Calculated properties

TM gives Sc3TiNiPt (P4/mmm) (1 + 1 superlattice) (remark: doubtful: it includes the strain energy of another functional's geometry) a ΔHf of -0.47 eV atom⁻¹.

HSE06+D3(BJ) predicts that 1T-palladium diselenide has a single-crystal elastic constant C33 of 87.65 GPa, a single-crystal elastic constant C44 of 34.13 GPa and a Voigt-Reuss-Hill Poisson ratio ν_VRH of 0.307.

SevenNet-l3i5 (machine-learned potential) predicts that cubic BaPbO3 (Pm-3m) has a volume per atom of 16.5 Å³/atom. Experimentally, BaPbO3 (C2/m) has a volume of 15.47 Å³/atom (diffraction).

DFT (PBEsol) predicts that AuAgKFrTe2 (P-3m1, No. 164) (2/2 superlattice) has a volume per atom of 33.7 Å³/atom.

HSE06 hybrid DFT predicts that intermetallic CoPd3 (I4/mmm, No. 139) has a ΔHf of -0.29 eV atom⁻¹.

DFT (PBEsol) gives CdPbP2 (I-42d) a calculated energy band gap of 0.00 eV.

PET-OMat-S (machine-learned potential) predicts that MnCoFe2 (P4/mmm) (2 + 2 superlattice) has a volume per atom of 11.3 Å³/atom.

HSE06+BSE gives K2ScInO4 (P-3m1) (1 + 1 superlattice) an optical reflectivity at a wavelength of 589 nm of 11.30 % and a refractive index at a wavelength of 589 nm of 2.013.

SevenNet-0 (machine-learned potential) predicts that ZnHg5S2Te4 (P3m1, No. 156) has a volume per atom of 32.3 Å³/atom.

r2SCAN meta-GGA gives VFe2NiPt (P2/m) (1 + 1 superlattice) (remark: doubtful: it includes the strain energy of another functional's geometry) a ΔHf of -0.21 eV atom⁻¹.

RPA@r2SCAN predicts that intermetallic VW3 (Immm, No. 71) has a ΔHf of -0.06 eV atom⁻¹.

HSE06 hybrid DFT gives intermetallic Ag3Pt (Pm-3m, No. 221) (remark: doubtful: it includes the strain energy of another functional's geometry) a ΔHf of -0.03 eV atom⁻¹.

HSE06 hybrid DFT gives ordered PtGeTe0.5Se0.5 (P21, No. 4) (2/2 superlattice) a calculated energy band gap of 0.56 eV.

DFT-LDA gives MoIrCo2 (Ama2) a N(E) within ~0.4 eV of EF of 0.988 states/eV per atom, a near-EF spin polarization of 0.57 % and a largest on-site spin moment of 0.345 Bohr magnetons.

rev-vdW-DF2 predicts that NbMoS4 (niobium molybdenum sulfide) (R3m, No. 160) (1/1 superlattice) has a N(E) within ~0.4 eV of EF of 0.381 states/eV per atom.

DFT (PBEsol) gives TiNiIn (P63/mmc) a N(E) within ~0.4 eV of EF of 0.766 states/eV per atom.